orthorhombic MgGeN2 / GLLB-SC / computed lowest direct bandgap 4.707 eV [experimental value: MgGeN2 (Pna21): band gap = 4.28 eV (film, optical transmittance)]
ScHf2TaO8 (space group I-4) / DFT-PBEsol / E_f -3.4 eV per atom
H4FeO2Cl2 (space group C2/m) / rSCAN (remark: doubtful: it relaxed to a cell whose proportions differ from the given one's by over 8%) / net magnetization 0.4 Bohr magnetons per atom [experimental value: saturation moment per atom = 0.4722 μB (in a saturating field, 4 K, static-field magnetization)]
MgCd3Zn3Se7 (space group R3m) / LAK / harmonic average of the effective mass of holes over crystal directions 0.404 m_0
GaInNAs (space group P3m1, trigonal) / MACE-MPA-0 (machine-learned potential) / E_f 0.0 eV per atom
ordered Sn0.125Si0.875C (space group P3m1, trigonal), biaxial ε∥ = -2.4%, (0001) plane / r2SCAN+SOC / effective mass of electrons 0.39 m_0
ReMoW2S8 (space group P-6m2, hexagonal) / DFT (LDA) (remark: doubtful: it includes the strain energy of another functional's geometry) / E_f -0.9 eV per atom
Sn3C5 (space group P-43m, cubic) / LAK / E_f 1.2 eV per atom
zinc-blende ZnSe (space group F-43m), -1.5% biaxial strain in the (110) plane / Stillinger-Weber (force field) / atomic volume 22 Å³/atom [experimental value: unstrained ZnSe (F-43m): volume = 22.76 Å³/atom (diffraction)]
ilmenite-type NiMnO3 / PBE+U / computed VBM–CBM gap 1.7 eV [experimental value: NiMnO3 (rhombohedral, R-3): band gap = 2.2 eV (nanostructure, UV-visible absorption)]
Na6S5O (space group P3, trigonal) / DFT-r2SCAN (remark: doubtful: it includes the strain energy of another functional's geometry) / E_f -1.1 eV per atom
ordered Sn0.5Si0.5O2 (space group Pmn2_1, orthorhombic) / SCAN / atomic volume 10 Å³/atom